Compound	Space group	Case	Method	Result	expt.
VTiC	R3m	with the lattice vectors of ZrTiC	PBEsol	e-ph resistivity at 300 K (I ∥ ab) 44.46 uOhm cm; phonon-induced electrical resistivity in the c direction at 300 K 45.08 uOhm cm; electron-phonon mass enhancement parameter λ 0.537; electronic mean free path ℓ at 300 K 2.383 nm	-
RbBi₂	Fd-3m	-	PBEsol	computed VBM–CBM gap 0.0 eV	band gap = 0 eV (a metal, no gap)
ordered Ga₀.₂₅Al₀.₇₅N	P3m1	-	HSE06@PBE	computed minimum direct band gap 4.720 eV	Ga0.25Al0.75N (alloy, wurtzite, P63mc): band gap = 5.25 eV (film, 300 K, deep-UV photoluminescence)
NiTe	P6₃/mmc	with the lattice vectors of PdTe	PBEsol	C13 21.97 GPa; C33 73.23 GPa; C44 8.16 GPa; maximum atom-resolved spin moment 0.000 μB; Hill-averaged Poisson ratio 0.364; polycrystalline longitudinal sound velocity 2.913 km s⁻¹	-
MgGeN₂	R3m	-	PBE	mean atomic volume 12 A^3/atom	-
AlBN₂	R3m	uniaxial [0001] strain of -1%	PET-OMAD-S (machine-learned potential)	mean atomic volume 8 A^3/atom	-
ordered PbS₀.₅Se₀.₅	P3m1	-	r2SCAN	electron effective mass 0.21 mₑ	-
AlCu	P4/mmm	-	LDA	mean atomic volume 13 A^3/atom	AlCu (C2/m): volume = 14.03 Å³/atom (diffraction)